PBEsol predicts that InTa7 [Cmmm, no. 65] (pressure: 6 GPa) has an atomic volume of 17.4 Å^3/atom. PET-OMat-S (machine-learned potential) gives MnGeF4 [C2/c] an atomic volume of 14.1 Å^3/atom. HSE06 predicts that Ti4CoNiAl5 [Pm] (-1% biaxial strain in the (010) plane) has an atomic volume of 15.0 Å^3/atom. LDA gives ZnMgS2 [P-4m2, no. 115] (+0.75% biaxial strain parallel to (001)) an atomic volume of 20.2 Å^3/atom. PBEsol gives Ge5TeSe4 [C2/m] (at 3 GPa) an atomic volume of 21.3 Å^3/atom. HSEsol predicts that Ga2Ru3V3 [R3m, no. 160] has an atomic volume of 12.9 Å^3/atom. PBEsol gives YGdO4 [C2/m, no. 12] (C2/m-type order, 64% pairs of dissimilar atoms) an atomic volume of 12.9 Å^3/atom. PET-MAD-S 1.6 (machine-learned potential) gives Ag2CaGeS4 [I-42m, no. 121] an atomic volume of 21.7 Å^3/atom. MACE-MPA-0 (machine-learned potential) gives Cs2MnBr4 [I4/mmm] (remark: not the ground state) an atomic volume of 39.6 Å^3/atom. In experiments on Cs2MnBr4 (Pnma), the volume is 38.27 Å³/atom (diffraction). MACE-MPA-0+D3(BJ) (machine-learned potential) gives IBr3 [P-1] (at 4 GPa) an atomic volume of 29.3 Å^3/atom. HSE06 gives Cu3W2Ti2 [P3m1, no. 156] an atomic volume of 14.1 Å^3/atom. PBEsol gives PdWV6 [Pmmm, no. 47] an atomic volume of 13.4 Å^3/atom.